Computed values

formula; space group; system; theory; remark; result; measured
rhombohedral K₄ZnP₂; R3̄m, No. 166; -; DFT (PBE); -; volume 34.9 Å^3/atom; volume 34.53 Å³/atom (diffraction)
monoclinic Al₃InP₂Sb₂ (010); Cm, No. 8; 4.2-Å-thick slab; DFT (PBEsol); -; calculated E_g (direct) 1.810 eV; -
tetragonal ZrCuSiP (100); P4/nmm, No. 129; 7.1-Å-thick slab; DFT (PBE); -; WF 4.66 eV; -
B2SbAs; P-4m2; -; SevenNet-l3i5 (machine-learned potential); -; volume 15.8 Å^3/atom; -
monoclinic Li₂Nb₂N₃F₃; C2, No. 5; -; DFT (PBEsol); -; volume 11.6 Å^3/atom; -
orthorhombic RuPt (100); Pmn2₁, No. 31; 6.8-Å-thick slab; r2SCAN meta-GGA; -; "average nearest-neighbor distance 2.567 angstrom; vertical distance between the film's topmost and bottommost nuclei 5.332 angstrom; min. internuclear distance 2.438 angstrom"; -
tetragonal LuNi₄P₂ (001); P4₂/mnm, No. 136; 7.1-Å-thick slab; DFT (PBEsol); -; WF 4.50 eV; -
ZrO2; -; (010) film, about 8 Å thick, with Sn for the outermost Zr; HSE06@PBE; -; E_vac − E_CBM 3.92 eV; -
D019 Ti₃In (0001); -; 7.1-Å-thick slab; PET-OMAD-S (machine-learned potential); -; surface energy per unit area 1.75 J m⁻²; -
orthorhombic WVO₄ (100); Cmmm, No. 65; 13.3-Å-thick slab; MACE-MPA-0 (machine-learned potential); -; surface energy per unit area 1.23 J m⁻²; -
B8 magnesium telluride (101̄0); -; 14.7-Å-thick slab; DFT (PBE); -; surface energy per unit area 0.40 J m⁻²; -
ZrTiSi4; Amm2; neutral Si vacancy (site 3 of 4), 54-atom cell, from the pure elements; r2SCAN meta-GGA; doubtful: it includes the strain energy of another functional's geometry; energy of formation 1.24 eV; -